Formula, Symmetry, System, Method, Remark, Result, measured
L12 Fe3Pt, Pm-3m, -1.2% biaxial strain in the (110) plane, r²SCAN+rVV10, -, net spin moment 2.32 μB/atom, "unstrained Fe3Pt (Cu3Au type, Pm-3m): saturation moment per atom 2.24 μB (0 K, ordered state)"
In2GaAsSb2, "Imm2, #44", -, GGA-PBEsol, -, volume per atom 30.3 Å³/atom, -
HfC2, "P6/mmm, #191", -, HISS, -, DOS within ~0.2 eV of EF 0.215 states/eV per atom; ⟨vF⟩ 10.88 10⁵ m/s, -
ZrAuAl, "P63/mmc, #194", +1.5% [11-20] uniaxial strain, HSE06, -, calculated VBM–CBM gap 0.00 eV, -
NaLi3Cu4S4, C2/m, -, PET-OMat-S+D3(BJ) (machine-learned potential), doubtful: it relaxed to a cell whose proportions differ from the given one's by over 8%, vt (polycrystal) 2.683 km s⁻¹; Debye temperature ΘD from the average sound velocity 370.7 K, -
Ta2NbSn2, "P4/mbm, #127", -, PET-OMAD-S (machine-learned potential), -, formation energy 0.15 eV atom⁻¹, -
Zn7S5SeTe, R3m, -, GGA-PBEsol, -, DOS within ~0.4 eV of EF 0.150 states/eV per atom, -
Y3PdZn2, "P-3m1, #164", -, PET-OMAD-S (machine-learned potential), -, second-order elastic constant C44 28.73 GPa; isotropic Poisson ratio (VRH) 0.317; aggregate compressional wave velocity VP 4.160 km s⁻¹; vt (polycrystal) 2.152 km s⁻¹; Debye temperature ΘD from the average sound velocity 258.4 K, -
K3Ag3AsP, "R3m, #160", -, LDA, -, formation energy -0.35 eV atom⁻¹, -
ZrTaSnTe6, P3m1, -, rVV10, -, volume per atom 31.1 Å³/atom, -
MgNbCo2, P4/mmm, -, GGA-PBEsol, -, bulk modulus 126 GPa, -
Mg2Ni, "C2/m, #12", -, HSE06, -, calculated VBM–CBM gap 0.00 eV, -
Sc3Ir2In, "P4/mmm, #123", -, PET-OMAD-S (machine-learned potential), -, lowest zone-centre optic mode frequency (negative when imaginary) 70.63 cm^-1, -
Fe3Co2, Fmmm, -, SOGGA, -, DOS within ~0.4 eV of EF 0.933 states/eV per atom; spin polarisation in the vicinity of the Fermi level -39.75 %; highest spin magnetic moment among all atomic sites 2.537 μ_B, -
MgTiGa2, "P4/mmm, #123", -0.8% [001] uniaxial strain, GGA-PBEsol, -, volume per atom 15.9 Å³/atom, -
Mo2BGe, P63/mmc, -, PET-OMat-S (machine-learned potential), without LO-TO splitting, highest optical phonon frequency at Γ 627 cm^-1, -
ZrTiNbPd, "Cmm2, #35", -, r²SCAN+rVV10, -, DOS within ~0.4 eV of EF 0.903 states/eV per atom, -
Sc2RuP, "Amm2, #38", -, BEEF-vdW, -, formation energy -0.91 eV atom⁻¹, -
B2 cobalt aluminide, "Pm-3m, #221", shear strain of +4.5% between the [001] and [110] directions, HSEsol, -, DOS within ~0.2 eV of EF 0.194 states/eV per atom; ⟨vF⟩ 3.797 10⁵ m/s; E_strain 12.32 meV atom⁻¹; shearing stress 8.085 GPa, -
indium vanadate, "F-43m, #216", -, LAK, -, calculated minimum direct energy gap 4.127 eV, -
SbNbO4, "Cmc21, #36", -, SG4, -, volume per atom 13.7 Å³/atom, SbNbO4 (Pna21): volume 13.47 Å³/atom (diffraction)
CdInGaSe2Te2, "C2, #5", "+2.4% [001] uniaxial strain, lateral dimensions fixed", AM05, -, E_strain 1.933 meV atom⁻¹; uniaxial stress σ (positive in tension) 0.929 GPa, -
Ca2CdI5Br, "Cm, #8", -, r²SCAN+D3(BJ), -, density ρ 4.395 g/cm3; ⟨dNN⟩ 3.001 Å; a-axis lattice constant 15.73 Å; cell parameter along the b axis 4.345 Å; unit-cell parameter c 10.37 Å; conventional unit cell angle β 104.6 °, -
CaHfSe3, "P-1, #2", -, GGA-PBEsol, -, Debye temperature ΘD from the average sound velocity 204.1 K, -
Cu2Co2PtNi, "P4/mmm, #123", ε_biax = +1% in the (001) plane, GGA-PBEsol, -, net spin moment 0.68 μB/atom, -
2H-WTe2, P63/mmc, -1.6% uniaxial strain along [0001], vdW-DF-cx, -, volume per atom 24.7 Å³/atom, -
Sr2YAlAg2Se6, "Cm, #8", -, GGA-PBEsol, -, lowest zone-centre optic mode frequency (negative when imaginary) 24.63 cm^-1, -
potassium dichloroargentate, "R-3m, #166", -, PET-OMat-S (machine-learned potential), -, volume per atom 39.3 Å³/atom, -
CdHgTeSe, Cm, -, HSE06, -, calculated VBM–CBM gap 0.54 eV, -
Hg5STe4, Imm2, -, r²SCAN, -, density ρ 7.685 g/cm3; ⟨dNN⟩ 2.723 Å; a-axis lattice constant 4.563 Å; cell parameter along the b axis 22.84 Å; unit-cell parameter c 6.409 Å; mean Hg-site bond distance (CN = 4) 2.794 Å, -
LuTeCl, "P4/nmm, #129", -, r²SCAN, -, formation energy -1.86 eV atom⁻¹, -
InGa3AlN5, "R3m, #160", ε_biax = +0.8% in the (0001) plane, PET-OMat-S (machine-learned potential), -, volume per atom 12.5 Å³/atom, -